Relaxed structures from a DFT study of wurtzite CdS (P63mc) with In on 1.39% of the Cd sites (2.8×10²⁰ cm⁻³); periodic array of neutral dopants, at the undoped r2SCAN+rVV10 lattice

They can include metastable forms, forms that only their symmetry keeps from distorting, and reference structures, such as a clean host or a free molecule. Many lattices were held, and may come from another functional.

A doped cell (71 Cd, 1 In and 72 S atoms), relaxed in r2SCAN on the undoped crystal's lattice:
144
Lattice="0 14.3539 0 -12.4308 7.1769 0 0 0 20.2083" pbc="T T T"
S -4.146 2.392 2.536
S 0 2.392 2.534
S -10.358 5.979 2.536
S -6.218 5.982 2.528
S -2.073 5.982 2.536
S -8.285 9.569 2.536
S -4.144 9.569 2.529
S 0 9.566 2.528
S -10.358 13.159 2.536
S -6.213 13.159 2.528
S -2.073 13.156 2.536
S -8.287 16.746 2.529
Cd -4.15 4.788 3.348
Cd 0 4.789 3.322
Cd -10.355 8.371 3.322
Cd -8.281 11.965 3.348
Cd 0 11.954 3.348
Cd -2.076 15.548 3.322
Cd -8.283 4.781 3.352
Cd -6.21 8.371 3.352
Cd -2.073 8.379 3.352
Cd -4.148 11.958 3.352
Cd -6.221 15.548 3.352
Cd -10.358 15.556 3.352
S -2.037 1.216 5.911
S 0 4.744 5.911
S -8.289 4.792 5.894
S -4.143 4.784 5.89
S -10.394 8.393 5.911
S -6.223 8.371 5.894
S -2.066 8.368 5.894
S -8.288 11.961 5.89
S -4.142 11.969 5.894
S 0 11.963 5.89
S -10.365 15.545 5.894
S -6.208 15.547 5.894
Cd -4.17 2.41 6.743
In 0 2.392 6.731
Cd -6.216 5.981 6.734
Cd -2.101 5.995 6.743
Cd -8.261 9.587 6.743
Cd -4.144 9.569 6.727
Cd 0 9.569 6.734
Cd -2.07 13.126 6.743
Cd -10.33 13.172 6.743
Cd -6.215 13.158 6.734
Cd -8.287 16.746 6.727
Cd -10.361 20.303 6.743
S 0 2.392 9.226
S -4.143 2.397 9.269
S -6.218 5.982 9.266
S -2.076 5.978 9.269
S -8.287 9.574 9.269
S -4.144 9.569 9.262
S 0 9.566 9.266
S -10.355 13.155 9.269
S -6.213 13.159 9.266
S -2.068 13.156 9.269
S -8.287 16.746 9.262
S -10.363 20.333 9.269
Cd -4.153 4.79 10.114
Cd 0 4.819 10.111
Cd -10.33 8.356 10.111
Cd -6.209 8.372 10.106
Cd -2.074 8.379 10.106
Cd -8.278 11.967 10.114
Cd -4.147 11.957 10.106
Cd 0 11.951 10.114
Cd -6.222 15.549 10.106
Cd -2.101 15.533 10.111
Cd -10.357 15.556 10.106
Cd -8.283 19.134 10.106
S -2.066 1.2 12.631
S -8.288 4.786 12.637
S -4.143 4.784 12.642
S 0 4.778 12.631
S -10.365 8.377 12.631
S -6.217 8.373 12.637
S -2.071 8.372 12.637
S -8.288 11.961 12.642
S -4.143 11.963 12.637
S 0 11.963 12.642
S -10.36 15.549 12.637
S -6.214 15.55 12.637
Cd -4.145 2.392 13.473
Cd 0 2.392 13.483
Cd -10.358 5.979 13.473
Cd -6.217 5.982 13.472
Cd -2.073 5.982 13.473
Cd -8.285 9.569 13.473
Cd -4.144 9.569 13.47
Cd 0 9.568 13.472
Cd -10.358 13.159 13.473
Cd -6.214 13.158 13.472
Cd -2.073 13.156 13.473
Cd -8.287 16.746 13.47
S -4.143 2.392 16.007
S 0 2.392 16.012
S -10.359 5.982 16.007
S -6.215 5.981 16.007
S -2.071 5.98 16.007
S -8.288 9.569 16.007
S -4.144 9.569 16.005
S 0 9.569 16.007
S -10.36 13.157 16.007
S -6.215 13.158 16.007
S -2.072 13.159 16.007
S -8.287 16.746 16.005
Cd -8.287 4.784 16.835
Cd -4.144 4.785 16.835
Cd 0 4.786 16.837
Cd -10.358 8.372 16.837
Cd -6.215 8.373 16.835
Cd -2.072 8.374 16.835
Cd -8.287 11.962 16.835
Cd -4.144 11.961 16.835
Cd 0 11.961 16.835
Cd -6.216 15.55 16.835
Cd -2.073 15.549 16.837
Cd -10.359 15.551 16.835
S -8.287 4.784 19.374
S -4.143 4.784 19.375
S 0 4.786 19.378
S -10.358 8.372 19.378
S -6.215 8.373 19.374
S -2.072 8.373 19.374
S -8.288 11.961 19.375
S -4.144 11.961 19.374
S 0 11.962 19.375
S -2.073 15.549 19.378
S -10.359 15.55 19.374
S -6.216 15.55 19.374
Cd -4.147 2.393 20.196
Cd 0 2.392 20.188
Cd -6.216 5.981 20.195
Cd -2.074 5.983 20.196
Cd -8.284 9.57 20.196
Cd -4.144 9.569 20.196
Cd 0 9.569 20.195
Cd -10.357 13.16 20.196
Cd -6.215 13.158 20.195
Cd -2.073 13.155 20.196
Cd -8.287 16.746 20.196
Cd -10.358 20.332 20.196
